DFT (r2SCAN) predicts that C54 Al<sub>2</sub>Ru (+2.4% uniaxial strain along [010]) has an energy relative to the unstrained cell of 7.336 meV/atom and a uniaxial stress, positive in tension of 6.906 GPa. HLE17 predicts that Sb<sub>3</sub>Ga<sub>3</sub>N<sub>5</sub>As (P3m1) (on the lattice of In3Ga3N5As) has a density of states within about 0.4 eV of the Fermi level of 0.278 states/eV per atom. r²SCAN+rVV10 gives α-carbon tetrafluoride (+1% biaxial strain in the (001) plane) an energy relative to the unstrained cell of 0.158 meV/atom and a mean in-plane stress, positive in tension of 0.200 GPa. HSE06+D3 predicts that Ge<sub>2</sub>H<sub>4</sub>O<sub>2</sub>SSe (Pc) (at 2 GPa) has a volume of 13.5 Å³/atom. As measured, Ba2ScRuO6 (Fm-3m) has an ordered moment of 2.04 μB (for Ru, 3 K, neutron powder diffraction). hybrid DFT (HSE06) predicts that Ba2ScRuO6 (Fm-3m) (remark: not the ground state) has a largest spin moment on one atom of 2.113 μB. HSE12s predicts that SrCaTi2N4 (P4mm) has a calculated smallest direct gap of 2.167 eV. DFT (r2SCAN) predicts that Ir<sub>3</sub>Cr (P6<sub>3</sub>/mmc) has a density of states within about 0.2 eV of the Fermi level of 0.663 states/eV per atom, a spin polarisation near the Fermi level of 37.64 % and a largest spin moment on one atom of 1.983 μB. DFT (PBEsol) gives Ni<sub>2</sub>Co<sub>2</sub>Fe (R3m) (+1.5% biaxial strain in the (0001) plane, other dimensions held) a mean distance to the nearest neighbour of 2.473 Å, a shortest distance from Fe to its first shell of neighbours of 2.487 Å and a longest distance from Fe to its first shell of neighbours of 2.514 Å.